## TeP2O6F2 in P-3, nanosheet, 1 layer
mTASK results
electron affinity: 1.86 eV

## CuBaP2O7 in P-1
HLE16 results
theoretical widest gap near the Fermi level: 5.441 eV
theoretical gap between filled and empty levels: 0.521 eV

## Heusler HfCu2Al in Fm-3m, neutral Cu vacancy, 32-atom cell
r2SCAN+SOC results
density of states within about 0.4 eV of the Fermi level: 0.279 states/eV per atom

## Mo2SSe2Te, Br-on-S substitution in a sheet, 25% Br
DFT-HSE06 results
remark: doubtful
ionization energy: 4.28 eV

## MoV2Ge2 in P4/mbm
DFT-HSE06 results
formation energy: -0.20 eV per atom

## AlScY2N4 in C2/m, Sr-on-Y substitution, 1 in 8
DFT-HSE06 results
remark: doubtful: it includes the strain energy of another functional's geometry
substitution energy: 4.60 eV

## BiSnAu(11-20) surface in P3m1, 8.4 Å film
DFT-PBEsol results
work function: 4.30 eV

## PbHgNaSb in F-43m, Bi-on-Sb substitution, 1 in 8
DFT-r2SCAN results
lattice constant a: 7.706 Å
mean distance from the doped site to its 8 nearest neighbours: 3.384 Å
change in volume per atom: 0.406 %

## CuNiSc in I4mm
DFT-PBEsol results
volume: 14.0 Å³ per atom

## WSSe in Pnnm, neutral S vacancy, 24-atom cell
HSE06+D3(BJ) results
theoretical widest gap near the Fermi level: 0.948 eV
theoretical gap between filled and empty levels: 0.948 eV
experiment: WSSe (P3m1): optical gap = 1.84 eV (film, 1 layer, photoluminescence band centre)

## TiHf3Te8 in R-3m, nanosheet, 3 layers
HISS results
remark: doubtful
work function: 4.95 eV

## PbSe(10-10) surface in P63/mmc, 3.6 Å film
DFT-PBEsol results
surface energy: 0.48 J/m²

## HfS2 in R-3m, nanosheet, 1 layer
MGGAC results
electron effective mass: 0.47 electron masses

## Pt4Ni3Pd3Cu2 in I4/mmm
DFT-PBEsol results
remark: doubtful
magnetic moment: 0.28 μB per atom

## Co2N in Pnnm
DFT-PBEsol results
volume: 8.8 Å³ per atom
experiment: volume = 9.52 Å³/atom (diffraction)

## ZrScPSe in R3m, neutral Se self-interstitial, 52-atom cell, from the pure elements
DFT-r2SCAN results
formation energy: 2.92 eV